{"compound": "zinc-blende AlN", "system": "pressure: 6 GPa", "expt.": "AlN (zincblende, F-43m) at ambient pressure: band gap 5.4 eV (298 K)", "method": "HSE06 hybrid DFT", "calculated energy band gap [eV]": 4.60}
{"compound": "brannerite-type ZnV2O6", "space_group": "C2/m, monoclinic", "expt.": "band gap 2.09 eV (powder, diffuse reflectance)", "method": "r2SCAN meta-GGA", "calculated energy band gap [eV]": 2.46}
{"compound": "ZrRhPdAg", "space_group": "Pmmm", "method": "r2SCAN meta-GGA", "transverse elastic wave velocity in the polycrystal [km/s]": 2.783, "Debye temperature derived from elastic moduli [K]": 365.2}
{"compound": "AgAu2AsS4", "space_group": "Pmn2_1, orthorhombic", "method": "r2SCAN meta-GGA", "crystallographic density Dx [g/cm^3]": 6.290, "mean distance to the closest neighbouring atom [Å]": 2.269, "a [Å]": 7.882, "lattice constant b [Å]": 7.145, "lattice constant c [Å]": 6.610, "average distance from the Au site to its 4 nearest neighbors [Å]": 2.666}
{"compound": "Br3F", "space_group": "Cmc2_1, orthorhombic", "system": "pressure: 6 GPa", "method": "optPBE-vdW", "calculated Eg (direct) [eV]": 1.349}
{"compound": "ordered Ba0.5Sr0.5Ga3Al0.5In0.5", "space_group": "Imm2, orthorhombic", "method": "r2SCAN meta-GGA", "a [Å]": 6.459, "lattice constant b [Å]": 6.464, "lattice constant c [Å]": 21.94, "crystallographic density Dx [g/cm^3]": 5.692, "mean distance to the closest neighbouring atom [Å]": 2.803, "distance from indium to the closest atom in its first coordination shell [Å]": 2.677}
{"compound": "NiGeO3", "space_group": "R-3", "system": "R-3 order with 62% unlike pairs", "method": "DFT (PBEsol)", "remark": "not the ground state", "E_f [eV per atom]": -1.18}
{"compound": "Co2PtNi4", "space_group": "Imm2, orthorhombic", "method": "SevenNet-l3i5 (machine-learned potential)", "remark": "without LO-TO splitting", "highest phonon wavenumber at q = 0 (without LO–TO splitting) [cm-1]": 300}
{"compound": "LaZr2Si", "space_group": "Cmcm, orthorhombic", "method": "DFT (PBEsol)", "average DOS within approximately ±0.2 eV of the Fermi level [states/eV per atom]": 1.252}
{"compound": "PbB2O4", "space_group": "Cccm", "method": "r2SCAN meta-GGA", "absorption edge at α = 10 μm⁻¹ [eV]": 3.610, "R at 589 nm [%]": 11.40, "RI at 589 nm": 2.019, "k (589 nm)": 0.000, "RI at 193 nm": 2.409, "k (193 nm)": 0.748}
{"compound": "MoAgPt", "space_group": "Cmmm, orthorhombic", "method": "DFT (PBEsol)", "Debye temperature derived from elastic moduli [K]": 323.7}
{"compound": "Ba2InGaO5", "space_group": "Cm, monoclinic", "system": "ε_biax = +0.5% in the (001) plane", "method": "DFT (PBEsol)", "volume per atom [Å^3/atom]": 15.9}
{"compound": "ordered Ba0.5Sr0.5PF5", "space_group": "Imm2, orthorhombic", "method": "PET-MAD-S 1.6+D3(BJ) (machine-learned potential)", "E_f [eV per atom]": -3.10}
{"compound": "ordered BaIn2.5Al1.5", "space_group": "P-4m2, tetragonal", "system": "ε_biax = -0.75% in the (001) plane", "method": "r2SCAN meta-GGA", "relative change in the (001) interplanar spacing [%]": 0.484}
{"compound": "MoTiTe4", "space_group": "P2/m", "method": "r²SCAN+rVV10", "remark": "doubtful: a missing or small moment may come from starting with too little spin, or none", "average DOS within approximately ±0.2 eV of the Fermi level [states/eV per atom]": 0.643}
{"compound": "BaAu2", "space_group": "P6/mmm, hexagonal", "method": "r2SCAN meta-GGA", "average DOS within approximately ±0.2 eV of the Fermi level [states/eV per atom]": 0.290, "arithmetic mean of the Voigt and Reuss shear moduli [GPa]": 18.19, "modulus of elasticity (Hill average) [GPa]": 48.77, "elastic modulus C11 [GPa]": 94.42, "elastic modulus C12 [GPa]": 64.72, "elastic modulus C13 [GPa]": 32.33}